Calculated properties

crystal	space group	system	functional	remark	result	lab value
Ba2PtSe	R-3m, #166	-	DFT (PBEsol)	-	E_f -1.25 eV per atom	-
Ga5InP6	Pmm2, #25	-	DFT (PBEsol)	without LO-TO splitting	highest-frequency Γ mode without LO–TO splitting 380 cm-1	-
SrZn2AgGa	I4mm	-	PET-MAD-S 1.6 (machine-learned potential)	without LO-TO splitting	highest-frequency Γ mode without LO–TO splitting 194 cm-1	-
CMgScSnTi	Pmmm, #47	uniaxial strain ε = +1.5% along [010]	MACE-MPA-0 (machine-learned potential)	-	strain energy 1.464 meV atom⁻¹; tension-positive uniaxial stress 1.793 GPa	-
ordered Hg0.4Mg0.6S	R3m, #160	-	DFT (PBEsol)	-	lowest Γ-point phonon frequency excluding acoustic modes (imaginary reported as negative) 21.08 cm-1	-
B2FeInO6	R-3, #148	uniaxial strain ε = -1% along [11-20]	MACE-MPA-0 (machine-learned potential)	not the ground state; without LO-TO splitting	highest-frequency Γ mode without LO–TO splitting 1145 cm-1	-
RuGe	Pnma	-	HISS	-	volume 14.3 Å³ per atom	-
CGe2Si5	I-42m	+2.25% shear strain between [110] and [001]	HISS	-	calculated minimum direct band gap 1.143 eV; strain energy 2.954 meV atom⁻¹; shearing stress 2.419 GPa	-
rutile SnO2	P42/mnm	+2.4% uniaxial strain along [100], other dimensions held	r2SCAN meta-GGA	-	strain energy 5.356 meV atom⁻¹; tension-positive uniaxial stress 5.806 GPa	-
fct iron platinum	-	at 12 GPa	HSE06 hybrid DFT	-	total magnetic moment per atom 1.81 μB per atom	FePt (P4/mmm) at ambient pressure: net moment 1.7 μB/atom
Ag2O4U	I4/mmm, #139	-	r2SCAN+D3(BJ)	-	E_f -1.86 eV per atom	-
Sr2OIBr	Ima2	-0.75% biaxial strain in the (100) plane	r2SCAN+SOC	-	volume 29.9 Å³ per atom	-
Cd2MgTe3	Cmc21, #36	uniaxial strain ε = -0.75% along [001]	TM	-	calculated minimum direct band gap 1.671 eV	-
Ag2O6PV	C2/m, #12	under biaxial strain of -2% in the (010) plane	DFT-LDA	-	calculated minimum direct band gap 1.747 eV	-
BiLaO6Ti	P312, #149	-	SCAN	-	CBM effective mass 0.62 mₑ	-
Ti5Al2	C2/m	-	optB88-vdW	-	N(E) within ~0.2 eV of EF 1.084 states/eV per atom	-